compound	symmetry	case	measured	theory	remark	highest Γ-point phonon frequency [cm^-1]
Cu$_{3}$Ti	#225	-	-	DFT-PBEsol	without LO-TO splitting	274
Bi$_{2}$HfMgO$_{6}$	#146	-	-	DFT-PBEsol	without LO-TO splitting	675
Hg$_{2}$S$_{3}$Se$_{3}$Zn$_{4}$	#156	uniaxial strain ∥ [0001]: -2%	-	PET-OMAD-S (machine-learned potential)	without LO-TO splitting	332
AsCs$_{2}$LiNa$_{3}$Sb	#6	-	-	DFT-HSE06	without LO-TO splitting	278
Hg$_{2}$SeTe	#25	-	-	DFT-r2SCAN	without LO-TO splitting	155
AgRbS$_{2}$Zn	#15	-	-	DFT-r2SCAN	without LO-TO splitting	332
beta-tungsten monoboride	#63	uniaxial strain ∥ [001]: +1%	-	DFT-PBEsol	without LO-TO splitting	651
LiInTe2	P-3m1	at 2 GPa	-	DFT-PBEsol	without LO-TO splitting	282
AlAsBa$_{2}$O$_{6}$	#225	-	-	DFT-PBEsol	without LO-TO splitting	666
CsZn₄P₂As	No. 123	cell parameters taken from CsCd₄P₂As	-	DFT-HSE06	without LO-TO splitting	250
P$_{2}$Rh$_{2}$Sr	#154	-	-	SevenNet-l3i5 (machine-learned potential)	without LO-TO splitting	448
Hf$_{2}$O$_{8}$SiTi	#35	-	-	DFT-PBEsol	without LO-TO splitting	824
cubic Ca2Sn	Fm-3m	-	-	PET-OMat-S (machine-learned potential)	without LO-TO splitting	167
Pd$_{3}$Ru	#221	-	-	DFT-HSE06	without LO-TO splitting	226
α′-gallium sesquisulfide	#9	uniaxial strain ∥ [010]: -1.5%	unstrained Ga2S3 (Cc): highest zone-centre phonon = 411 cm⁻¹ (powder, infrared spectroscopy)	DFT-HSE06	without LO-TO splitting	411
ilmenite-type zinc metastannate	#148	uniaxial strain ∥ [0001]: +3.6%	-	DFT-HSE06	without LO-TO splitting	635
Hg$_{4}$PbSe$_{4}$Te	#44	-	-	DFT-r2SCAN	without LO-TO splitting	159
HP-bismuth trioxide	-	+0.8% equibiaxial strain in (10$\bar{1}$0)	-	DFT-PBEsol	without LO-TO splitting	540
Ag$_{2}$C$_{4}$KN$_{4}$Na	#10	at 4 gigapascals	-	PET-OMat-S (machine-learned potential)	without LO-TO splitting	2190
4Hb-tantalum(IV) sulfide	-	-1% equibiaxial strain in (0001)	unstrained TaS2 (2H, P63/mmc): highest zone-centre phonon = 404 cm⁻¹ (single crystal, 300 K, Raman spectroscopy)	rVV10	without LO-TO splitting	380
Sn2Ge9Si	P3m1	-	-	PET-MAD-S 1.6 (machine-learned potential)	without LO-TO splitting	378
Al$_{3}$AsInSb$_{3}$	#160	-	-	DFT-PBEsol	without LO-TO splitting	347
Si5CGe4	R3m	-3% uniaxial strain along [0001]	-	DFT-r2SCAN	without LO-TO splitting	774
AgLaMg$_{2}$	#216	-	-	DFT (LDA)	without LO-TO splitting	226